DFT results

Formula	Symmetry	System	Theory	Result	experiment
orthorhombic NaBi3O4Cl2	#38	-	hybrid DFT (HSE06)	computed least direct gap 3.76 eV	NaBi3O4Cl2 (alloy, I4/mmm): band gap 3.04 eV (UV-vis diffuse reflectance)
cubic rubidium manganese trichloride	#221	-	r2SCAN+U+rVV10	magnetic moment 0.00 μB per atom	-
cubic SrTl	#221	-	anisotropic Eliashberg theory in PBEsol	superconducting temperature by anisotropic Eliashberg theory 1.0 K	-
tetragonal LaOs2Ge2	#139	-	DFT (r2SCAN)	computed band gap 0.00 eV	-
monoclinic IrGeAs3	#4	-	DFT (r2SCAN)	formation energy -0.27 eV per atom	-
tetragonal YAgSe2	#141	-	hybrid DFT (HSE06)	computed band gap 1.30 eV	-
hexagonal NaTaO2	#187	-	r2SCAN+rVV10	formation energy -2.48 eV per atom	-
tetragonal Cs2NaBiBr6	#87	-	hybrid DFT (HSE06)	computed least direct gap 4.17 eV	-
monoclinic calcium niobium oxynitride	#9	-	hybrid DFT (HSE06)	computed band gap 3.26 eV	CaNbO2N (perovskite, Pnma): band gap 2.0 eV
trigonal MgPt2Al2	#164	wavelength: 633, thickness: 10	DFT (PBEsol)	least plasma energy over polarisations 5.98 eV; ratio of the second-greatest to the greatest of the three principal plasma energies 1; reflectance at 633 nm 50 %; plasmonic quality −ε1/ε2 at 633 nm 0.34; lightness L* 70; redness a* 9	-
cubic potassium hexafluoronickelate	#225	-	r2SCAN+U	formation energy -2.42 eV per atom	formation enthalpy -1963 kJ/mol (at 298 K, by solution calorimetry)
monoclinic MnCr2Se4	#12	-	DFT (r2SCAN)	density-of-states mass of the electrons 0.66 mₑ; electron mass in the lightest direction 0.38 mₑ; electron mass in the heaviest direction 0.95 mₑ; electrons' distance to the next band at their edge 0.78 eV; density-of-states mass of the holes 1.18 mₑ; hole mass in the lightest direction 0.53 mₑ	-